Calculated properties

Q: What does PBE give for MgHg3S3Se [R3m]?
A: The density is 6.190 g/cm³, the mean distance to the nearest neighbour is 2.564 Å, the lattice constant a is 4.243 Å, the lattice constant c is 41.36 Å and the mean distance from the Hg site to its 4 nearest neighbours is 2.624 Å.

Q: What does LAK give for Pb2Si4C3Ge3 [P3m1] (remark: doubtful: it includes the strain energy of another functional's geometry)?
A: The energy of formation is 0.55 eV per atom.

Q: What does PBE give for MgZn5O6 [R3] (+1% biaxial strain in the (0001) plane)?
A: The mean electron mass is 0.19 electron masses.

Q: What does GFN1-xTB (tight binding) give for dibismuth tritelluride [R-3m] (-1.2% biaxial strain in the (0001) plane)?
A: The energy relative to the unstrained cell is 1.168 meV/atom and the mean in-plane stress, positive in tension is -0.515 GPa.

In experiments on Sn (I4/mmm), the volume is 29.51 Å³/atom (diffraction).
Task: estimate the PBE result for bct elemental tin [I4/mmm].
Answer: volume 28.5 Å³ per atom

Task: estimate the r2SCAN+rVV10 result for As2Te [Cmce] (at 6 GPa) (remark: doubtful: the average over energy may be far from the value at the Fermi level itself, and can even change the other way).
Answer: density of states within about 0.4 eV of the Fermi level 0.361 states/eV per atom

Q: What does LAK give for LiCd3 [Fm-3m] (at 3 GPa)?
A: The density of states within about 0.2 eV of the Fermi level is 0.216 states/eV per atom and the mean Fermi velocity is 14.05 10⁵ m/s.

Q: What does LAK give for Ni3Cu3Sn2 [Amm2]?
A: The volume is 14.0 Å³ per atom.

Q: What does PBE0 give for SnSSe [C2/m] (remark: doubtful: it includes the strain energy of another functional's geometry)?
A: The energy relative to the Cm order with 50% unlike pairs is -4.614 meV/atom.

As measured, unstrained ZrO2 (cubic, Fm-3m) has a C44 of 60 GPa (single crystal) and a Poisson's ratio of 0.31 (298 K).
Q: What does PBEsol give for zirconium(IV) oxide [Fm-3m] (on the lattice of CeO2)?
A: The elastic constant C44 is 17.17 GPa and the Poisson's ratio (Hill average) is 0.277.

Q: What does PBE give for Ir2Co3AgAl6 [P-3m1]?
A: The density of states within about 0.4 eV of the Fermi level is 0.447 states/eV per atom.

Q: What does vdW-DF-cx give for Cu4In3AlO8 [C2/m] (remark: doubtful: it includes the strain energy of another functional's geometry)?
A: The energy of formation is -1.40 eV per atom.